{"formula": "Pt1 S3 Se3 Sn2", "sg": "P3m1", "case": "+1% strain applied along the [1-100] axis", "xc": "rev-vdW-DF2", "calculated bandgap [eV]": 0.00}
{"formula": "Cu1 Pd1 Ti4", "sg": "P4/mmm", "xc": "DFT (PBEsol)", "DOS within ~0.2 eV of EF [states/eV per atom]": 0.561}
{"formula": "Hf1 Re1 Se3 Te1", "sg": "P3m1", "xc": "r2SCAN+rVV10", "remark": "doubtful", "single-crystal elastic constant C44 [GPa]": 13.23, "ν (Hill average)": 0.178}
{"formula": "USn", "sg": "Pm-3m", "xc": "SevenNet-l3i5 (machine-learned potential)", "remark": "doubtful: the cell is unstable against strain in DFT", "single-crystal elastic constant C11 [GPa]": 66.49, "single-crystal elastic constant C12 [GPa]": 91.69, "single-crystal elastic constant C44 [GPa]": 37.21}
{"formula": "CoSnH6", "sg": "R-3", "xc": "DFT (PBEsol)", "DOS within ~0.2 eV of EF [states/eV per atom]": 0.150, "single-crystal elastic constant C11 [GPa]": 83.21, "single-crystal elastic constant C12 [GPa]": 30.88, "single-crystal elastic constant C13 [GPa]": 24.23, "single-crystal elastic constant C33 [GPa]": 137.7, "single-crystal elastic constant C44 [GPa]": 13.17}
{"formula": "vacancy-ordered double perovskite Cs2PtCl6", "sg": "Fm-3m", "xc": "DFT (LDA)", "one-third of the trace of the high-frequency dielectric tensor": 3.297, "polarization-averaged long-wavelength refractive index": 1.816, "birefringence (ne − no)": 0.000, "measured": "refractive index = 1.757 (cubic I1_1, at 589 nm)"}
{"formula": "F5 H2 N1 Te1", "sg": "P21", "xc": "r2SCAN+D3(BJ)", "atomic volume [A^3/atom]": 11.6, "measured": "volume = 12.69 Å³/atom (160 K, diffraction)"}
{"formula": "Mg1 O4 Sr1", "sg": "C2", "case": "biaxially strained by +1% in the (100) plane", "xc": "DFT (PBEsol)", "calculated bandgap [eV]": 2.69}